DFT results

When NiPtF6 (R-3) (+1.5% biaxial strain in the (10-10) plane, other dimensions held) is calculated with r²SCAN+rVV10, the net magnetic moment μ is 0.25 μB per atom. In experiments on unstrained NiPtF6 (LiSbF6 type, R-3), the saturation moment per atom is 0.136 μB (4.2 K, magnetization vs 1/H).
We ran rMS-RPBEl on In6Ti (Fm-3m, #225) (same cell size and shape as ZrIn6) (remark: doubtful) and found that its net magnetic moment μ is 0.06 μB per atom.
When V2HfSnS8 (P2/m, #10) (same cell size and shape as SnHfNb2S8) is calculated with BEEF-vdW, the net magnetic moment μ is 0.15 μB per atom.
We ran MGGAC on ilmenite-type MnNiO3 (R-3) and found that its net magnetic moment μ is 0.20 μB per atom. When it is measured, the saturation moment per atom is 0.152 μB (0 K).
We ran revTPSS on pyrochlore V2Lu2O7 (Fd-3m, #227) and found that its net magnetic moment μ is 0.18 μB per atom. When V2Lu2O7 (Fd-3m) is measured, the net moment is 0.176 μB/atom (at 5 K, by magnetisation measurements, on a polycrystal).
We ran r²SCAN on NiCoPd2Ca2P4 (C222, #21) and found that its net magnetic moment μ is 0.15 μB per atom.
We ran r²SCAN+rVV10 on FeCu2Cl4 (I-42m, #121) and found that its net magnetic moment μ is 0.00 μB per atom.
We ran HSE06 on ScGdO2 (R-3m, #166) (under 12 GPa pressure) and found that its net magnetic moment μ is 1.75 μB per atom.